Simulation summary

In2GeO [R-3m] by BEEF-vdW → volume per atom 21 Å3/atom
FeCoNi2 [P4/mmm], -2% biaxial strain in the (001) plane by DFT-LDA → volume per atom 10 Å3/atom
HgZn2SeTe2 [Imm2], +0.5% uniaxial deformation along [010] by GGA-PBEsol → volume per atom 28 Å3/atom
Al3PSb2 [Imm2], +1.5% biaxial strain in the (001) plane by PBEsol+D3 → volume per atom 26 Å3/atom
AgCu7 [P4/mmm] by GGA-PBEsol → volume per atom 12 Å3/atom
BaInAs [P3m1] by PET-MAD-S 1.6 (machine-learned potential) → volume per atom 33 Å3/atom
Cd2STe [Pmn21], at 1.5 GPa by DFT-LDA → volume per atom 28 Å3/atom
SnSi3 [P3m1], at 1 GPa by AM05 → volume per atom 23 Å3/atom
Bi3GaO [Pm-3m] by rMS-RPBEl → volume per atom 24 Å3/atom
indium gallium zinc oxide (InGaZnO4) [R3m] by MACE-MPA-0 (machine-learned potential) → volume per atom 12 Å3/atom
C49 TiSi2 [Cmcm] by vdW-DF2 → volume per atom 16 Å3/atom [experiment: TiSi2 (Fddd): volume 14.14 Å³/atom (diffraction)]
barium triselenide (BaSe3) [Aea2] by r²SCAN → volume per atom 33 Å3/atom [experiment: BaSe3 (P-421m): volume 28.15 Å³/atom (diffraction)]
KLiF2 [R-3m] by r2SCAN+D4+SOC → volume per atom 20 Å3/atom
Ba3P2O8 [R-3m] by SevenNet-0 (machine-learned potential) → volume per atom 15 Å3/atom [experiment: volume 14.64 Å³/atom (diffraction)]
rhombohedral Al4C3 [R-3m], +1.5% biaxial strain in the (11-20) plane by GGA-PBEsol → volume per atom 12 Å3/atom [experiment: unstrained Al4C3 (R-3m): volume 11.42 Å³/atom (diffraction)]
GaAl4P2As3 [R3m] by PET-OMat-S (machine-learned potential) → volume per atom 22 Å3/atom